First-principles data

| formula | symmetry | case | theory | remark | result | observed |
|---|---|---|---|---|---|---|
| Cl | Pbca | - | LDA | - | mean atomic volume 23 Å³ per atom | Cl (Cmce): volume = 29.05 Å³/atom (diffraction) |
| Pt5Ni2 | I4/mmm | +1.5% uniaxial strain along [110] | AM05 | - | N(E) within ~0.2 eV of EF 1.772 states/eV per atom; spin polarization around the Fermi energy -15.76 %; largest on-site spin moment 0.571 μB | - |
| VHgS2 | Pmc21 | no spin | optB86b-vdW | doubtful: it includes the strain energy of another functional's geometry | relative energy vs. FM start -6.97 meV per V atom | - |
| YLuTi2O7 | C2 | - | MACE-MPA-0 (machine-learned potential) | - | wavenumber of the lowest-lying optical phonon at the Brillouin zone centre (negative if imaginary) 105.5 1/cm | - |
| C3H6N10O3 | P1 | - | optB88-vdW | doubtful | electron band mass 6.15 m_e | - |
| TaZrSrBaO6 | P4/nmm | - | HSE06 | - | mean atomic volume 14 Å³ per atom | - |
| rhombohedral BiAlO3 | R3c | - | PET-MAD-S 1.6 (machine-learned potential) | - | mean atomic volume 11 Å³ per atom | - |
| L12 Pt3Cr | Pm-3m | -3% biaxial strain in the (110) plane | PBEsol+DMFT | - | theoretical electronic band gap 0.0 eV | - |